Simulation summary

* CsO in Immm, uniaxial [001] strain of +3%: PET-OMat-S (machine-learned potential) volume 28.0 Å³/atom [measured: unstrained CsO (Immm): volume 26.11 Å³/atom (diffraction)]
* In<sub>3</sub>As<sub>2</sub>Sb in I-4m2: DFT (PBE) volume 31.9 Å³/atom
* HfSn<sub>3</sub>O<sub>8</sub> in C2/m, +2.4% (001) biaxial strain, out-of-plane dimension fixed: HSE06@PBE calculated band gap 3.16 eV
* GeSi<sub>5</sub> in C2/m, uniaxial [001] strain of -1%: AM05 calculated band gap 0.28 eV
* Zn<sub>3</sub>Ge<sub>3</sub>Sb<sub>4</sub>F<sub>4</sub> in Imm2: DFT (PBE) volume 21.7 Å³/atom
* ScAlN<sub>2</sub> in Cm: LAK calculated minimum vertical band gap 3.305 eV
* CdHg<sub>4</sub>S<sub>5</sub> in R3m, (0001) in-plane biaxial strain of -1.6%: DFT (PBEsol) elastic strain energy 3.859 meV atom⁻¹, average in-plane normal stress (+ tensile, − compressive) -1.520 GPa
* TiWO<sub>5</sub> in Pmc2<sub>1</sub>: DFT (PBE) unit cell dimension a 3.493 Å, lattice parameter b 5.572 Å, cell parameter along the c axis 11.92 Å, density ρ 4.461 g/cc, mean nearest-neighbour distance 1.818 Å, shortest bond length from W to its first coordination sphere 1.751 Å